DFT results

Within DFT-r2SCAN, InAlN₂ (P3m1) is found to have a volume of 12.9 Å³ per atom. Au₂Sc₃CsTe₆ (C2/m) (+0.75% [010] uniaxial strain) was studied in DFT (LDA), where its volume equals 28.9 Å³ per atom. Within DFT-r2SCAN, SnTi₂Pb₃O₉ (P4mm) (biaxial ε∥ = -1.6%, (001) plane) is found to have a volume of 13.3 Å³ per atom. NiCoFe₂B₂ (Fmm2) was studied in DFT-PBE, where its volume equals 8.9 Å³ per atom. Within DFT-PBEsol, Al₃InZn₂O₈ (R3̄m) is found to have a volume of 10.3 Å³ per atom. Within MS2, bismuth oxyselenide (I4/mmm) is found to have a volume of 18.2 Å³ per atom. Experiment gives it a volume of 18.49 Å³/atom (diffraction). Within RPBE, Al2Co (P-3m1) is found to have a volume of 13.2 Å³ per atom. Within SevenNet-l3i5 (machine-learned potential), GeSi2O6 (C222) is found to have a volume of 14.9 Å³ per atom. MnNa₂N₂ (P3̄m1) was studied in DFT-PBEsol, where its volume equals 13.4 Å³ per atom. Within MACE-MPA-0+D3(BJ) (machine-learned potential), AsNbO₄ (Pmn2₁) is found to have a volume of 15.1 Å³ per atom. Within DFT-PBE, Al₄PAs₂Sb (Pm) is found to have a volume of 24.3 Å³ per atom. TiZrN₂ (R3̄m) was studied in DFT-PBE, where its volume equals 10.9 Å³ per atom. Within DFT (LDA), bismuth(III) sulfide (R3̄m) is found to have a volume of 24.4 Å³ per atom. As measured, Bi2S3 (Pnma) has a volume of 25.36 Å³/atom (diffraction). Within PBE+D3(BJ), W₄S₅Te₃ (P3m1) (+2% [11̄00] uniaxial strain) is found to have a volume of 20.0 Å³ per atom. Within CHGNet 0.3.0 (machine-learned potential), KCr3O8 (C2/m) (+1% uniaxial strain along [001]) is found to have a volume of 16.0 Å³ per atom. As measured, unstrained KCr3O8 (C2/m) has a volume of 14.85 Å³/atom (diffraction). Within DFT-r2SCAN, CoZn (Pm3̄m) is found to have a volume of 11.7 Å³ per atom. Within SevenNet-l3i5 (machine-learned potential), ZrTiBa₂O₆ (Fm3̄m) is found to have a volume of 14.2 Å³ per atom. Au3AgIn (P3m1) (-2% biaxial strain in the (0001) plane) was studied in DFT (LDA), where its volume equals 19.0 Å³ per atom. Within DFT-PBE, Al₄ScBN₆ (Cm) (at 3 GPa) is found to have a volume of 10.3 Å³ per atom. Within vdW-DF2, rutile titanium dioxide (P4₂/mnm) is found to have a volume of 11.2 Å³ per atom. When it is measured, the volume is 10.41 Å³/atom (diffraction). CoNiSi4 (P4/mmm) (-3% biaxial strain in the (001) plane) was studied in DFT-PBEsol, where its volume equals 12.4 Å³ per atom. Within bond-order (force field), wurtzite zinc telluride (P6₃mc) (biaxial ε∥ = +3%, (0001) plane) is found to have a volume of 28.4 Å³ per atom. Experiment gives unstrained ZnTe (P63mc) a volume of 27.59 Å³/atom (diffraction). Within DFT-PBEsol, silver orthovanadate (C2/c) (biaxial ε∥ = -2.25%, (001) plane) is found to have a volume of 13.7 Å³ per atom. Experimentally, unstrained Ag3VO4 (C2/c) has a volume of 14.58 Å³/atom (100 K, diffraction). Within DFT-PBEsol, RuPd2NiGe2 (P-4m2) is found to have a volume of 14.2 Å³ per atom. Within DFT-PBEsol, InNi₂Sb (P2₁) (at 9 GPa) is found to have a volume of 14.9 Å³ per atom. Within GFN1-xTB (tight binding), Ni₃CoGeSi₃ (Pm) (remark: doubtful: it relaxed to a cell whose proportions differ from the given one's by over 8%) is found to have a volume of 13.3 Å³ per atom. Within DFT-PBEsol, Nb₄CN₂ (I4/mmm) is found to have a volume of 11.9 Å³ per atom. Within DFT-PBEsol, SnZnPbSe₄ (I4̄) is found to have a volume of 30.4 Å³ per atom. Within DFT-PBE, Ga4PAsSb2 (P1) (P1 order with 54% unlike pairs) is found to have a volume of 25.9 Å³ per atom. Within PET-OMAD-S (machine-learned potential), MoNbN₂ (P3̄m1) (P3̄m1 configuration, 25% heteroatomic pairs) is found to have a volume of 10.2 Å³ per atom. PdPb2 (I4/mcm) (-0.5% biaxial strain in the (001) plane) was studied in DFT-PBEsol, where its volume equals 22.7 Å³ per atom. Experimentally, unstrained PdPb2 (I4/mcm) has a volume of 22.95 Å³/atom (diffraction). Ru₂SrBaO₆ (Fm3̄m) was studied in MACE-MPA-0 (machine-learned potential), where its volume equals 13.0 Å³ per atom.